Calculated properties

TiNi2Ga (space group #123) | HSE06 | volume: 12.8 Å³ per atom; vs measured: TiNi2Ga (Fm-3m): volume 12.71 Å³/atom (diffraction)
Cu4Cd3SnBi4 (space group P-43m) | GGA-PBEsol | volume: 22.5 Å³ per atom
Ba2MgWO6 (space group P4/mmm), P4/mmm order with 67% unlike pairs | r²SCAN | volume: 13.6 Å³ per atom; vs measured: Ba2MgWO6 (Fm-3m): volume 13.35 Å³/atom (diffraction)
Mo3Pt3Co2 (space group #25) | GGA-PBEsol | volume: 14.0 Å³ per atom